{"compound": "barium hafnium bismuth oxide (BaHfBi2O8)", "space_group": "C2/m, No. 12", "method": "HSE06", "calculated E_g [eV]": 2.0}
{"compound": "ordered Hf0.5Zr0.5C", "space_group": "Pmmn, No. 59", "method": "LDA", "calculated E_g [eV]": 0.0}
{"compound": "intermetallic BaAuZn2", "space_group": "R3m, No. 160", "system": "on the lattice of BaCuZn2", "method": "HSE06", "calculated E_g [eV]": 0.0}
{"compound": "Pb2SiGe2C", "space_group": "P3m1, No. 156", "method": "PBEsol", "calculated E_g [eV]": 0.0}
{"compound": "lanthanum yttrium oxide (La3YO)", "space_group": "Pm-3m, No. 221", "method": "LDA", "calculated E_g [eV]": 0.0}
{"compound": "GaAl2B2P5", "space_group": "Cm, No. 8", "method": "PBEsol", "calculated E_g [eV]": 0.3}
{"compound": "GaBNSb", "space_group": "P3m1", "method": "WC", "calculated E_g [eV]": 0.0}
{"compound": "Lu2S3", "space_group": "Fddd", "system": "on the lattice of Y2S3", "method": "HSE06", "calculated E_g [eV]": 2.8, "expt.": "unstrained Lu2S3 (R-3c): band gap = 3.2 eV"}
{"compound": "SiC", "space_group": "Imm2, No. 44", "system": "+0.8% biaxial strain in the (100) plane", "method": "evGW0@r²SCAN", "calculated E_g [eV]": 1.2, "expt.": "unstrained SiC (4H polytype, P63mc): band gap = 3.26 eV"}
{"compound": "NbMo2C2", "space_group": "R-3m", "method": "OFR2", "calculated E_g [eV]": 0.0}
{"compound": "ZrS2", "space_group": "R-3m", "method": "r²SCAN+rVV10", "calculated E_g [eV]": 1.1, "expt.": "ZrS2 (phase not stated): band gap = 1.68 eV (single crystal, 298 K, indirect, E perpendicular to c, optical transmission)"}
{"compound": "intermetallic Pt2SnPb", "space_group": "P-6m2, No. 187", "method": "r2SCAN", "calculated E_g [eV]": 0.0}
{"compound": "ordered BaHf0.75Zr0.25O3", "space_group": "P4/mmm, No. 123", "method": "HSE06", "calculated E_g [eV]": 4.8}
{"compound": "indium aluminum antimonide (In5Al2Sb7)", "space_group": "I-4m2, No. 119", "method": "SG4", "remark": "doubtful: the gap is so narrow that the bands may be crossed or inverted", "calculated E_g [eV]": 0.1}
{"compound": "Ta4ON", "space_group": "I-4m2", "system": "on the lattice of Ta4CN", "method": "PBEsol", "calculated E_g [eV]": 0.0}
{"compound": "yttrium scandium oxide (YSc3O8)", "space_group": "Cm, No. 8", "system": "+0.8% biaxial strain in the (010) plane", "method": "r²SCAN0", "calculated E_g [eV]": 6.4}